Task: estimate the HSE06 hybrid DFT result for Mo3IrPt2 (space group P4/mmm).
Answer: computed band gap 0.00 eV

Task: estimate the MACE-MPA-0 (machine-learned potential) result for Hf<sub>2</sub>Rh (space group I4/mcm).
Answer: volume 19.5 Å³/atom

Q: What does r2SCAN meta-GGA give for CsRbBr2 (space group R-3m)?
A: The density is 3.480 g/cm³, the mean distance to the nearest neighbour is 3.525 Å, the lattice constant a is 5.024 Å, the lattice constant c is 24.77 Å and the mean distance from the Rb site to its 6 nearest neighbours is 3.489 Å.

Q: What does GGA-PBEsol give for Li<sub>4</sub>SrN<sub>2</sub> (space group I4<sub>1</sub>/amd)?
A: The lowest optical phonon at the zone centre (negative if imaginary) is 74.33 cm⁻¹.

Q: What does TPSSh give for AgGaS<sub>2</sub> (space group Cc) (in the unit cell of AuGaS<sub>2</sub>)?
A: The computed smallest direct gap is 1.969 eV.
As measured, unstrained AgGaS2 (I-42d) has a band gap of 2.67 eV (powder, UV-visible diffuse reflectance).

Task: estimate the PET-OMAD-S (machine-learned potential) result for marcasite FeS<sub>2</sub> (at p = 8 GPa).
Answer: bulk modulus 187 GPa
Measurements on FeS2 (Pnnm) find a bulk modulus of 146.5 GPa (powder, high-pressure X-ray diffraction).

Task: estimate the r2SCAN meta-GGA result for CaCuIn<sub>2</sub> (space group Cmcm).
Answer: density of states within about 0.2 eV of the Fermi level 0.281 states/eV per atom

Q: What does r²SCAN+rVV10 give for Ru<sub>5</sub>Ni (space group P-6m2)?
A: The density of states within about 0.2 eV of the Fermi level is 0.910 states/eV per atom.